orthorhombic La2CoO4 by r2SCAN+U+rVV10 -> mean atomic volume 13.8 A^3/atom [lab value: volume 13.50 Å³/atom (diffraction)]
ThMoB4 (Cmmm) by r2SCAN -> net magnetic moment μ 0.06 μ_B/atom
rhombohedral bismuth(III) telluride (R-3m) by r2SCAN+rVV10 -> exfoliation energy 18.8 meV Å⁻²
Sm3Mg2N5S2 (P4/nmm) by r2SCAN+rVV10, harmonic -> lowest Γ-point optical phonon frequency (r2SCAN, negative if imaginary) 18 cm^-1, frequency of the top phonon branch at Γ at the r2SCAN level, ignoring LO-TO splitting 2390 cm^-1, DFT (r2SCAN) frequency of the lowest-lying period-doubling lattice mode (imaginary taken as negative) 5 cm^-1, most negative vibrational frequency with the r2SCAN meta-GGA (0 if all frequencies are real) 0 cm^-1, r²SCAN maximum phonon frequency ω_max 2391 cm^-1, first moment of the normalized r2SCAN phonon density of states 290 cm^-1
FeOF (iron(III) oxyfluoride) (C2) by r2SCAN+U -> crystallographic density D_x 4.09 g/cc, formation energy ΔE_cp relative to the most competing phases 76 meV/atom [lab value: FeOF (rutile, P42/mnm): density 4.58 g/cm³ (X-ray density, X-ray cell)]
NaNi3GeS2 (R-3m) by r2SCAN+rVV10 -> mean atomic volume 16.5 A^3/atom
Cu3Mo4Te8Br3 (R3) by r2SCAN -> bulk modulus B_0 44 GPa
NaCu2SiO4 (I-42m) by r2SCAN -> formation enthalpy -1.76 eV/atom
LiBaAs7 (Ama2) by r2SCAN+rVV10 -> net magnetic moment μ 0.00 μ_B/atom
LiU6Be2 (P6/mmm) by r2SCAN -> crystallographic density D_x 16.81 g/cc, cohesive energy of the solid 4.61 eV/atom, DOS at the Fermi level 0.797 per eV per atom
LaCuTc2O6 (R32) by r2SCAN -> mean atomic volume 11.7 A^3/atom
SrPd2Ge2 (I4/mmm) by r2SCAN -> crystallographic density D_x 7.44 g/cc, cohesive energy of the solid 4.28 eV/atom, DOS at the Fermi level 0.533 per eV per atom
Li2SrZnN2 (R-3m) by r2SCAN -> crystallographic density D_x 3.87 g/cc, cohesive energy of the solid 3.18 eV/atom
AgYSn2Se4 (Cmmm), element: Ag by PET-MAD, harmonic (on a structure that the potential relaxed and DFT didn't) -> frequency of the softest zone-centre optic mode with a machine-learning interatomic potential (negative when imaginary) -18 cm^-1, highest Γ-point phonon frequency without LO-TO splitting (machine-learning potential) 172 cm^-1, lowest vibrational wavenumber among modes that double the unit cell (machine-learned force field, negative when imaginary) -16 cm^-1, largest imaginary phonon frequency from a machine-learning potential (given as negative, 0 if none) -18 cm^-1, highest phonon wavenumber calculated with a machine-learning force field 202 cm^-1
Li3Ti4O9 (Cm) by r2SCAN (remark: the magnetic order is undecided) -> net magnetic moment μ 0.06 μ_B/atom
MgRh6Sb4 (P-6m2) by r2SCAN -> formation enthalpy -0.36 eV/atom